Computed values

r²SCAN gives orthorhombic Ga₅P₃Se₃ in Pmm2 a refractive index for light polarized along the a axis of 2.864, a n (E ∥ b) of 2.862 and a n (E ∥ c) of 2.856. r²SCAN predicts that chalcopyrite AgAlSe₂ has an ordinary index of refraction no (E ⊥ c) of 2.493 and a n (E ∥ c) of 2.427. In the lab, it shows a refractive index of 2.47 (chalcopyrite). r²SCAN predicts that tetragonal Ca₂Ga₂SiO₆(OH)₂ in I-42m has an ordinary index of refraction no (E ⊥ c) of 1.697 and a n (E ∥ c) of 1.696. r²SCAN gives stannite Cu₂ZnGeS₄ an ordinary index of refraction no (E ⊥ c) of 2.797 and a n (E ∥ c) of 2.950. When Cu2ZnGeS4 (I-4) is measured, the refractive index is 2.65 (at 886 nm, variable-angle spectroscopic ellipsometry). r²SCAN gives Sr3P4 in Fdd2 a refractive index for light polarized along the a axis of 3.099, a n (E ∥ b) of 2.844 and a n (E ∥ c) of 2.705. r2SCAN and r2SCAN+rVV10 predicts that NaSrAs in P-62m has an ordinary index of refraction no (E ⊥ c) of 2.701 and a n (E ∥ c) of 2.693. r²SCAN gives rhombohedral zinc indium gallium oxide ZnInGaO₄ in R3m an ordinary index of refraction no (E ⊥ c) of 2.024 and a n (E ∥ c) of 2.014. r²SCAN predicts that tetragonal cadmium beryllium selenide CdBeSe₂ in I-42d has an ordinary index of refraction no (E ⊥ c) of 2.509 and a n (E ∥ c) of 2.416. r²SCAN gives AgZn2AlS4 in I-42m an ordinary index of refraction no (E ⊥ c) of 2.335 and a n (E ∥ c) of 2.304. r²SCAN predicts that BaBeSiO4 in Cm has a RI for light linearly polarised in the direction θ = 44° (from z), φ = 180° (from x) of 1.664, a RI for light linearly polarised in the direction θ = 46° (from z), φ = 0° (from x) of 1.687 and a n (E ∥ b) of 1.690. r²SCAN predicts that SrYCoO4 in I4mm has an ordinary index of refraction no (E ⊥ c) of 2.453 and a n (E ∥ c) of 2.333. r²SCAN gives rhombohedral magnesium cadmium telluride MgCdTe₂ in R3m an ordinary index of refraction no (E ⊥ c) of 2.473 and a n (E ∥ c) of 2.451. r²SCAN gives tetragonal La₂NTeF in I-4m2 an ordinary index of refraction no (E ⊥ c) of 2.685 and a n (E ∥ c) of 2.549. r²SCAN gives orthorhombic bismuth titanium oxide Bi₂TiO₅ in Cmc2₁ a refractive index for light polarized along the a axis of 2.263, a n (E ∥ b) of 2.254 and a n (E ∥ c) of 2.251. r²SCAN predicts that rhombohedral silver tantalum tungsten oxide AgTaWO₆ in R3 has an ordinary index of refraction no (E ⊥ c) of 2.422 and a n (E ∥ c) of 2.327. r²SCAN gives orthorhombic BaCaMgAsP in Cmc2₁ a refractive index for light polarized along the a axis of 2.783, a n (E ∥ b) of 2.801 and a n (E ∥ c) of 2.783. r²SCAN gives hexagonal rubidium sulfide Rb₂S₂ in P-62m an ordinary index of refraction no (E ⊥ c) of 1.667 and a n (E ∥ c) of 1.836. r²SCAN gives monoclinic barium vanadium fluoride BaV₂F₁₂ in C2 a RI for light linearly polarised in the direction θ = 22° (from z), φ = 0° (from x) of 1.578, a RI for light linearly polarised in the direction θ = 68° (from z), φ = 180° (from x) of 1.581 and a n (E ∥ b) of 1.585. r²SCAN gives trigonal KLiSO₄ in P31c an ordinary index of refraction no (E ⊥ c) of 1.478 and a n (E ∥ c) of 1.480. Experimentally, KLiSO4 (P63) has a refractive index of 1.4759 (single crystal, at 486 nm, in the basal plane). Experimentally, KLiSO4 (hexagonal, P63) has a refractive index of 1.4697 (at 656.3 nm, along c). r²SCAN gives K3TaF8 in P63mc an ordinary index of refraction no (E ⊥ c) of 1.459 and a n (E ∥ c) of 1.464. r²SCAN predicts that rhombohedral CaIn₂As₂O₇ in R32 has an ordinary index of refraction no (E ⊥ c) of 1.841 and a n (E ∥ c) of 1.733. r²SCAN gives monoclinic lutetium yttrium oxide Lu₃Y₁₃O₂₄ in C2 a RI for light linearly polarised in the direction θ = 24° (from z), φ = 180° (from x) of 1.941, a RI for light linearly polarised in the direction θ = 66° (from z), φ = 0° (from x) of 1.942 and a n (E ∥ b) of 1.943. r²SCAN predicts that orthorhombic AgTaP₂O₆(P₂O₇) in P2₁2₁2₁ has a refractive index for light polarized along the a axis of 1.733, a n (E ∥ b) of 1.751 and a n (E ∥ c) of 1.732. r²SCAN predicts that rhombohedral BiAuSeS in R3m has an ordinary index of refraction no (E ⊥ c) of 3.051 and a n (E ∥ c) of 3.150. r²SCAN predicts that orthorhombic Al(OH)₃ in P2₁2₁2₁ has a refractive index for light polarized along the a axis of 1.630, a n (E ∥ b) of 1.647 and a n (E ∥ c) of 1.654. As measured, Al(OH)3 (P21/c) has a refractive index of 1.57 (mean index). As measured, Al(OH)3 (phase not stated) has a refractive index of 1.58 (at 589.3 nm, 293 K). r²SCAN predicts that triclinic BaSiB₂Se₆ in P1 has a RI for light linearly polarised in the direction θ = 68° (from z), φ = 162° (from x) of 2.480, a RI for light linearly polarised in the direction θ = 71° (from z), φ = −100° (from x) of 2.499 and a RI for light linearly polarised in the direction θ = 29° (from z), φ = 27° (from x) of 2.577. r²SCAN gives hexagonal platinum sulfide PtS₂ in P6₃mc an ordinary index of refraction no (E ⊥ c) of 3.865 and a n (E ∥ c) of 2.741. r²SCAN gives In2AlAsSe3 in Cm a RI for light linearly polarised in the direction θ = 70° (from z), φ = 0° (from x) of 2.667, a n (E ∥ b) of 2.700 and a RI for light linearly polarised in the direction θ = 20° (from z), φ = 180° (from x) of 2.744. r²SCAN gives orthorhombic Ag₃PS₄ in Pmn2₁ a refractive index for light polarized along the a axis of 2.521, a n (E ∥ b) of 2.521 and a n (E ∥ c) of 2.572. r²SCAN gives tetragonal silver bismuth fluoride Ag₅BiF₈ in I-4m2 an ordinary index of refraction no (E ⊥ c) of 1.917 and a n (E ∥ c) of 1.978. r²SCAN gives MgGa2S4 in I-4 an ordinary index of refraction no (E ⊥ c) of 2.179 and a n (E ∥ c) of 2.233. r²SCAN gives triclinic barium titanium oxide Ba₄Ti₁₁O₂₆ in P1 a RI for light linearly polarised in the direction θ = 81° (from z), φ = 90° (from x) of 2.125, a RI for light linearly polarised in the direction θ = 80° (from z), φ = −2° (from x) of 2.233 and a RI for light linearly polarised in the direction θ = 14° (from z), φ = −136° (from x) of 2.274.